G0W0 with the Wannier-Mott model (from r2SCAN) run on InGaS3 [#9] (remark: with the binding by the Wannier-Mott model) finished: calculated Eg^opt (G0W0+BSE) = 2.67 eV, energy of the lowest-lying direct excitonic state at the G₀W₀+BSE level = 2.67 eV [measured: InGaS3 (P61): band gap = 2.73 eV (imaging spectroscopic ellipsometry)]
r2SCAN+rVV10 run on HfZr2Se4 [Pnnm] finished: E_form = -1.51 eV atom⁻¹